{"compound": "IrNi₃Si₄", "space_group": "#6", "method": "r²SCAN", "average DOS within approximately ±0.2 eV of the Fermi level [states/eV per atom]": 0.256}
{"compound": "LaNiSnH2", "space_group": "P63/mmc", "system": "+1.5% uniaxial strain along [0001]", "method": "LDA", "average DOS within approximately ±0.2 eV of the Fermi level [states/eV per atom]": 0.382}
{"compound": "NiSi₂", "space_group": "#139", "method": "PBE", "cell volume per atom [Å³ per atom]": 12.9, "expt.": "NiSi2 (Fm-3m): volume = 13.17 Å³/atom (diffraction)"}
{"compound": "ordered W₀.₅Mo₀.₅N", "space_group": "#164", "system": "-1.5% uniaxial strain parallel to [11̄00]", "method": "PET-OMAD-S (machine-learned potential)", "elastic strain energy [meV/atom]": 3.014, "uniaxial tensile stress (negative in compression) [GPa]": -6.933}
{"compound": "β-NaFeO2-type ZnGeN₂", "system": "+3% uniaxial strain parallel to [010]", "method": "PBE", "longest Zn–neighbour distance in the first coordination sphere [Å]": 2.101, "average strain perpendicular to the loading direction [%]": -0.738}
{"compound": "MnN", "space_group": "Fm-3m", "method": "PBEsol", "cell volume per atom [Å³ per atom]": 8.3}
{"compound": "Hf₂ZrNbO₈", "space_group": "#25", "method": "PBEsol", "volumetric mass density [g/cc]": 8.608, "mean nearest-neighbour distance [Å]": 2.050, "a [Å]": 3.558, "lattice constant b [Å]": 7.109, "unit-cell parameter c [Å]": 5.103, "average distance from the Nb site to its 4 nearest neighbors [Å]": 2.031}
{"compound": "delafossite CuAlO₂", "space_group": "#166", "system": "biaxial ε∥ = -0.8%, (0001) plane", "method": "PBEsol", "a [Å]": 2.828, "unit-cell parameter c [Å]": 16.97, "volumetric mass density [g/cc]": 5.193, "mean nearest-neighbour distance [Å]": 1.867, "shortest bond length from Al to its first coordination sphere [Å]": 1.900, "longest Al–neighbour distance in the first coordination sphere [Å]": 1.900, "expt.": "unstrained CuAlO2 (R-3m): a = 2.861, c = 16.974 Å (powder X-ray diffraction); unstrained CuAlO2 (rhombohedral, R-3m): density = 5.104 g/cm³ (X-ray)"}
{"compound": "B2 NiAl", "system": "+1% uniaxial strain parallel to [111]", "method": "PBE", "cell volume per atom [Å³ per atom]": 12.2, "expt.": "unstrained NiAl (Pm-3m): volume = 11.96 Å³/atom (diffraction)"}
{"compound": "Si₂CGe", "space_group": "#6", "system": "pressurized to 1.5 GPa", "method": "PBEsol", "cell volume per atom [Å³ per atom]": 15.1}
{"compound": "Na2SrGeI6", "space_group": "P4/mmm", "system": "at 1.5 GPa", "method": "HSEsol", "calculated band gap Eg [eV]": 1.52}
{"compound": "GaAlNP", "space_group": "#25", "method": "SevenNet-0 (machine-learned potential)", "cell volume per atom [Å³ per atom]": 15.7}
{"compound": "Sr2HfTiO6", "space_group": "Amm2", "system": "started as Amm2", "method": "r²SCAN", "remark": "doubtful", "minimum nearest-neighbour distance for Ti [Å]": 1.856}
{"compound": "TaMo2N3", "space_group": "P-3m1", "system": "at 9 GPa", "method": "PET-MAD-S 1.6 (machine-learned potential)", "cell volume per atom [Å³ per atom]": 10.1}
{"compound": "CdAl₂Se₂Te₂", "space_group": "#5", "system": "biaxial ε∥ = +3%, (001) plane", "method": "PW91", "calculated band gap Eg [eV]": 1.47}
{"compound": "CaC2-type LaC₂", "method": "PBE", "cell volume per atom [Å³ per atom]": 17.1, "expt.": "volume = 16.95 Å³/atom (diffraction)"}
{"compound": "In4P2AsSb", "space_group": "R3m", "method": "GFN1-xTB (tight binding)", "remark": "without LO-TO splitting", "highest-frequency Γ mode without LO–TO splitting [cm-1]": 331}
{"compound": "HfZr6TiN8", "space_group": "P2/m", "system": "-1.5% uniaxial strain along [010]", "method": "r²SCAN", "average DOS within approximately ±0.4 eV of the Fermi level [states/eV per atom]": 0.323, "elastic strain energy [meV/atom]": 3.227, "uniaxial tensile stress (negative in compression) [GPa]": -5.853}
{"compound": "ordered Cd₀.₅Zn₀.₅Se", "space_group": "#160", "method": "r2SCAN+D4", "cell volume per atom [Å³ per atom]": 25.4}
{"compound": "Sr₂CaHf₂O₇", "space_group": "#107", "system": "pressurized to 4.5 GPa", "method": "r²SCAN", "mh* (harmonic average over directions) [m_e]": 1.375}
{"compound": "Sc₄Mn₇Al", "space_group": "#164", "system": "-2% uniaxial strain parallel to [112̄0]", "method": "r²SCAN", "cell volume per atom [Å³ per atom]": 14.0}
{"compound": "coesite (SiO₂)", "space_group": "#15", "method": "PBEsol", "lowest ω_opt(Γ) (< 0 if imaginary) [cm-1]": 75.93}
{"compound": "Sb₂GaP₂As", "space_group": "#44", "method": "PBEsol", "remark": "without LO-TO splitting", "highest-frequency Γ mode without LO–TO splitting [cm-1]": 231}
{"compound": "Ga₃P₂As", "space_group": "#9", "system": "biaxial ε∥ = -3%, (001) plane", "method": "PBE", "cell volume per atom [Å³ per atom]": 21.1}
{"compound": "Al6P5As", "space_group": "P3m1", "method": "vdW-DF-C09", "calculated direct band gap [eV]": 2.009}
{"compound": "cubic V₄GaS₈", "system": "-1.2% uniaxial strain parallel to [001]", "method": "PBE", "magnetic moment [μB per atom]": 0.38, "expt.": "unstrained V4GaS8 (F-43m): saturation moment per atom = 0.062 μB"}
{"compound": "HfTi₃Si₂Ge₂", "space_group": "#6", "system": "-3.6% uniaxial strain parallel to [100]", "method": "r²SCAN", "calculated band gap Eg [eV]": 0.00}
{"compound": "Ga₄HfO₈", "space_group": "#12", "method": "MACE-MPA-0 (machine-learned potential)", "cell volume per atom [Å³ per atom]": 12.2}
{"compound": "ordered In₀.₅Ga₁.₅O₃", "space_group": "#8", "method": "GLLB-SC", "calculated band gap Eg [eV]": 3.76, "expt.": "In0.5Ga1.5O3 (alloy): band gap = 4.55 eV (film)"}
{"compound": "PbZnS₂", "space_group": "#186", "method": "rVV10", "bulk modulus [GPa]": 46}
{"compound": "CsSr2AsCl2", "space_group": "P-6m2", "method": "PW91", "calculated direct band gap [eV]": 0.555}
{"compound": "4H-SiC", "system": "biaxial ε∥ = +0.8%, (0001) plane", "method": "RPBE", "elastic strain energy [meV/atom]": 2.417, "average in-plane stress (tensile positive) [GPa]": 4.414}